{"compound": "LiCoGa₅", "space_group": "No. 123", "method": "r2SCAN", "shear elastic modulus [GPa]": 41, "Young's modulus of elasticity [GPa]": 106}
{"compound": "lanthanum copper oxysulfide", "space_group": "No. 129", "experiment": "optical gap = 3.14 eV (tetragonal, direct)", "method": "HSE06", "theoretical band gap [eV]": 2.99}
{"compound": "Zr₃Sn", "space_group": "No. 221", "method": "r2SCAN", "bulk modulus K [GPa]": 105}
{"compound": "PbDyCuSe₃", "space_group": "No. 62", "method": "a search for surface states (r2SCAN)", "remark": "4f levels left out", "theoretical extent of unoccupied surface states into the band gap [eV]": 0.39, "theoretical extension of filled surface states into the gap from the valence band edge [eV]": 0.18, "theoretical portion of the bandgap spanned by surface states [eV]": 0.57}
{"compound": "Ag₂MgGeTe₄", "space_group": "No. 82", "method": "r2SCAN", "mass per unit volume [g/cm³]": 5.35, "energy above the lowest-energy combination of other phases [meV per atom]": 3, "cohesive energy E_c [eV atom⁻¹]": 2.88}
{"compound": "SrMg₂P₂", "space_group": "No. 164", "method": "r2SCANh", "net magnetization [μB per atom]": 0.00}
{"compound": "Ti₃Re₂Cu", "space_group": "No. 123", "method": "r2SCAN", "heat of formation [eV atom⁻¹]": -0.35}
{"compound": "kyanite (Al₂SiO₅)", "experiment": "bulk modulus = 193 GPa (single crystal, single-crystal X-ray diffraction to 4.56 GPa)", "method": "r2SCAN", "bulk modulus K [GPa]": 192}